DFT (PBE) gives the L12 PdCu3 (111) surface (Pm-3m, #221) (8.4 Å slab) a calculated E_gap of 0.00 eV. Experimentally, bulk PdCu3 (Fm-3m) has a band gap of 0 eV (a metal, no gap).

RPBE gives WC-type molybdenum phosphide (remark: doubtful: it includes the strain energy of another functional's geometry) a formation energy per atom of -0.62 eV per atom.

DFT-LDA predicts that InAlGa2O6 (R3) has an atomic volume of 9.9 Å³ per atom.

DFT (PBE) predicts that orthorhombic PtPdAuIn (Pmm2, #25) has a lowest q = 0 optical phonon frequency ν_opt (minus sign if imaginary) of 72.42 cm^-1.

HSE06 hybrid DFT gives the orthorhombic calcium chloride (001) surface (Pnnm, #58) (8.2 Å slab) an EA of 1.69 eV.

r2SCAN meta-GGA predicts that the tetragonal Ca4P2O (100) surface (I4/mmm, #139) (6.8 Å slab) has an E_surf of 1.12 J/m².

DFT-LDA predicts that a two-dimensional crystal of monoclinic SnPtS4 (C2/m, #12) (2-layer) has a hole conductivity effective mass (directional harmonic mean) of 0.455 m0.

AM05 gives v(Ba)^0 in tetragonal BZO (I4/mcm, #140) (cell size N_atoms = 30) (remark: doubtful: the moment doesn't fit the electron count, so bands are partly filled on this k-mesh) a total spin magnetic moment of the cell of 1.743 Bohr magnetons and a maximum spin magnetic moment on a single atom of 0.119 Bohr magnetons.

SevenNet-l3i5 (machine-learned potential) gives trigonal PbSnBi2 (P3m1, #156) (remark: doubtful: it relaxed to a cell whose proportions differ from the given one's by over 8%) a formation energy per atom of 0.10 eV per atom.

GFN1-xTB (tight binding) predicts that triclinic SnGe3Si8 (P1, #1) has an atomic volume of 23.2 Å³ per atom.

DFT (PBEsol) gives a (110) film of CuGaAl (about 8 Å thick) a unit-cell parameter a of 4.053 Å, a b-axis lattice constant of 5.732 Å, a mean distance to the closest neighbouring atom of 2.486 Å and a thickness excluding van der Waals radii of 6.270 Å.

DFT (PBE) gives Ba2SrSi6 (P-1) a DOS near EF (about ±0.4 eV) of 0.235 states/eV per atom.

r2SCAN meta-GGA gives a neutral C vacancy in Zr2AlC MAX phase (P63/mmc) (32-atom cell) a DOS near EF (about ±0.4 eV) of 0.427 states/eV per atom.

DFT (PBEsol) gives a (10-10) film of PdCrSb2 (about 7 Å thick, with Si for the outermost Sb) a mean distance to the closest neighbouring atom of 2.515 Å, a thickness excluding van der Waals radii of 4.434 Å and a distance from a substituent to the closest unsubstituted atom of the slab of 2.426 Å.

DFT (PBE) gives Cu3Au-type HfRh3 an atomic volume of 15.3 Å³ per atom. In the lab, it shows a volume of 14.96 Å³/atom (diffraction).

RPBE gives the orthorhombic yttrium chromite (100) surface (Pnma, #62) (11.1 Å slab) (remark: not the ground state; doubtful: it includes the strain energy of another functional's geometry) an E_surf of 1.29 J/m².